Simulation summary

Within mBEEF, HfTiCu (space group I4mm) is found to have an average volume per atom of 16.5 Å³/atom.

Within DFT (PBEsol), Co2NiGe3 (space group C2/m) is found to have an average volume per atom of 12.5 Å³/atom.

AgGa2PTe2 (space group I-4m2) was studied in SevenNet-0 (machine-learned potential), where its average volume per atom equals 27.4 Å³/atom.

Within vdW-DF-C09, KMg4Sb3 (space group R-3m) is found to have an average volume per atom of 30.0 Å³/atom.

Mg3AuCu2 (space group P-3m1) was studied in rSCAN, where its average volume per atom equals 16.1 Å³/atom.

NaAg3Cl3Br (space group P4/mmm) was studied in DFT (PBEsol), where its average volume per atom equals 21.2 Å³/atom.

KAuSi2 (space group P4/mmm) was studied in r2SCAN meta-GGA, where its average volume per atom equals 41.7 Å³/atom.

Within MACE-MPA-0 (machine-learned potential), HfV4W (space group F-43m) is found to have an average volume per atom of 15.2 Å³/atom.

Within DFT (PBEsol), Ba4SeTe3 (space group Cmmm) (-1.6% biaxial strain in the (001) plane) is found to have an average volume per atom of 39.3 Å³/atom.

Zn2SSe (space group C2) was studied in r2SCAN meta-GGA, where its average volume per atom equals 21.1 Å³/atom.

InAuSn (space group F-43m) was studied in PET-OMat-S (machine-learned potential), where its average volume per atom equals 25.6 Å³/atom.

HfZrTi2Ni4Ge4 (space group Pm) was studied in r2SCAN+rVV10, where its average volume per atom equals 15.6 Å³/atom.

Mg4La5Y3 (space group I4/mmm) was studied in r2SCAN meta-GGA, where its average volume per atom equals 31.8 Å³/atom.

Cd5Sn3Se8 (space group R-3m) (+1.5% biaxial strain in the (0001) plane) was studied in r2SCAN meta-GGA, where its average volume per atom equals 24.9 Å³/atom.

Within r2SCAN meta-GGA, Mn4Al3In (space group I4/mmm) is found to have an average volume per atom of 14.6 Å³/atom.

Ta3ZrN4 (space group P-6m2) was studied in rev-vdW-DF2, where its average volume per atom equals 11.1 Å³/atom.

Ba2GeO4 (space group Ama2) was studied in DFT (PBEsol), where its average volume per atom equals 17.6 Å³/atom.

Within optB88-vdW, niobium diphosphide (space group C2/m) (+2.4% uniaxial strain along [010]) is found to have an average volume per atom of 16.6 Å³/atom.

CrB-type yttrium monosilicide (+1.5% biaxial strain in the (100) plane) was studied in MACE-MPA-0 (machine-learned potential), where its average volume per atom equals 22.2 Å³/atom.

Within DFT (PBEsol), Ti3Si (space group Pm-3m) is found to have an average volume per atom of 15.1 Å³/atom.

ZrTi3S7Se (space group P3m1) was studied in r2SCAN+rVV10, where its average volume per atom equals 20.5 Å³/atom.

magnesium acetylide (space group P4_2/mnm) (-0.8% biaxial strain in the (110) plane) was studied in MACE-MPA-0 (machine-learned potential), where its average volume per atom equals 12.6 Å³/atom.

SnSi7 (space group Cm) (-0.8% biaxial strain in the (001) plane) was studied in r2SCAN meta-GGA, where its average volume per atom equals 21.5 Å³/atom.

Within HSE06 hybrid DFT, LaMn2Al2C (space group P4/mmm) (remark: doubtful) is found to have an average volume per atom of 16.9 Å³/atom.

InGaAl2N4 (space group R-3m) (-3% uniaxial strain along [0001]) was studied in r2SCAN meta-GGA, where its average volume per atom equals 9.4 Å³/atom.

Within optPBE-vdW, PdSe2 (space group Pbca) (+2% uniaxial strain along [100]) is found to have an average volume per atom of 21.0 Å³/atom. In experiments on unstrained PdSe2 (Pbca), the volume is 21.20 Å³/atom (diffraction).

LaPdMnGe2 (space group I-4m2) was studied in DFT (PBEsol), where its average volume per atom equals 18.7 Å³/atom.

Within HSE06 hybrid DFT, SrRu2O6 (space group P-31m) is found to have an average volume per atom of 13.6 Å³/atom.

Within r2SCAN meta-GGA, Pt2In2B (space group Immm) is found to have an average volume per atom of 16.7 Å³/atom.

BaCa3Ge8 (space group R32) (-3% uniaxial strain along [0001]) was studied in PET-MAD-S 1.6 (machine-learned potential), where its average volume per atom equals 24.5 Å³/atom.

Zr3S2Se4 (space group R3) was studied in PET-OMat-S+D3(BJ) (machine-learned potential), where its average volume per atom equals 23.6 Å³/atom.

Within rVV10, ZrSn2S4Se2 (space group Cm) is found to have an average volume per atom of 24.9 Å³/atom.